Task: estimate the r2SCAN result for Zn2Al2SbN5 (C2, monoclinic).
Answer: volume 12 Å³/atom

Task: estimate the HSE06+D3 result for WO2 (P6_3/mmc, hexagonal).
Answer: volume 11 Å³/atom
Experimentally, WO2 (P21/c) has a volume of 11.09 Å³/atom (diffraction).

Task: estimate the r2SCAN result for Li3PdHF2 (P4mm).
Answer: volume 9 Å³/atom

Q: What does r2SCAN+rVV10 give for HgSb4Se7 (C2/m, monoclinic)?
A: The volume is 27 Å³/atom.

Task: estimate the r2SCAN+rVV10 result for LiNdSb2 (P4/nmm, tetragonal).
Answer: volume 25 Å³/atom

Q: What does vdW-DF3-opt2 give for monoclinic KClO3 (P2_1/m, monoclinic)?
A: The volume is 17 Å³/atom.
In experiments on it, the volume is 17.05 Å³/atom (diffraction).

Q: What does r2SCAN+rVV10 give for RaMgBiSb (P4/nmm)?
A: The volume is 35 Å³/atom.

Q: What does PBE give for V2AlB2 (P-6m2, hexagonal)?
A: The volume is 11 Å³/atom.